Calculated properties

Crystal	Space group	Case	Method	Remark	Result	experimental value
Zr2IrCo3	R-3m, No. 166	-	HISS	-	calculated band-gap energy 0.00 eV	-
NaBaOH	P4/nmm, No. 129	-	RPA@r2SCAN	-	E_form -1.50 eV per atom	-
TaPt2	Immm, No. 71	-	PBEsol	-	room-temperature resistivity 12.0 μΩ cm	-
Ag2ZnSiS4	Pc, No. 7	-1.5% isotropic strain within the (010) plane	r2SCAN	-	volume 20.6 Å^3/atom	-
HfMoS3Te	P3m1	-	HSEsol	-	electronic DOS in a window of about ±0.2 eV centered on the Fermi energy 0.228 states/eV per atom	-
CsRb2InBr3Cl	Pm, No. 6	+1.6% (001) biaxial strain, out-of-plane dimension fixed	r2SCAN	-	strain energy per atom 1.869 meV per atom; average in-plane stress (σxx + σyy)/2 (tensile > 0) 0.442 GPa	-
rock-salt VC	Fm-3m	-	rVV10	-	volume 9.1 Å^3/atom	volume 9.14 Å³/atom (diffraction)
ZrTiNbAu	P4mm, No. 99	-	r2SCAN	without LO-TO splitting	highest optical phonon frequency at Γ 246 cm-1	-